We ran r²SCAN on rock-salt CrN (Fm-3m) (remark: not the ground state) and found that its mean density of states in a window of roughly ±0.4 eV centred on E_F is 0.485 states/eV per atom, its degree of spin polarisation around E_F is 84.81 % and its max. atomic spin moment m_s is 2.620 μ_B. In experiments on it, the ordered moment is 2.4 μB (for Cr, in the orthorhombic phase below the Néel point, by neutron diffraction).
When NiCu2Zn3 (P4/mmm) is calculated with r²SCAN, the mean density of states in a window of roughly ±0.2 eV centred on E_F is 0.340 states/eV per atom.
When Ru2AgCu3 (Amm2) is calculated with GGA-PBEsol, the volume per atom is 13 A^3/atom.
When a 2D slab of orthorhombic Ge3O8Sn5 (Pmm2) (2 layers) is calculated with HSE (remark: doubtful), the electron affinity is 3.7 eV.
We ran HSE on the (10-11) facet of trigonal BaBi2O6 (P-31m) (3.7 Å film) and found that its E_surf is 0.7 J/m^2.
When rutile-type ruthenium oxide is calculated with GGA-PBEsol, the formation energy from the elements is -1.1 eV per atom. As measured, it has a formation enthalpy of -305 kJ/mol, or -1.054 eV/atom.
When monoclinic Al3As3InSb (Cm) is calculated with r2SCAN+D3(BJ), the m_e* is 0.11 m₀.
When the (100) facet of orthorhombic AsPdY (Pnma) (3.5 Å film) is calculated with PET-OMAD-S (machine-learned potential), the E_surf is 1.3 J/m^2.
When the (010) facet of monoclinic Cu3In2Pd4 (C2/m) (8.1 Å film) is calculated with optB88-vdW, the WF is 4.6 eV.
We ran PET-MAD-S 1.6 (machine-learned potential) on As substituting for Ti in δ′-Ti2N (I41/amd) (1 in 20) and found that its substitution energy is 2.9 eV.
We ran r²SCAN on the (001) surface of Pb5Se4Te (I4/mmm) (15.4 Å film) and found that its electron affinity is 3.8 eV.
We ran GGA-PBEsol on I substituting for Se in Sc2Se (P-3m1) (1 in 9) and found that its mean density of states in a window of roughly ±0.4 eV centred on E_F is 1.121 states/eV per atom.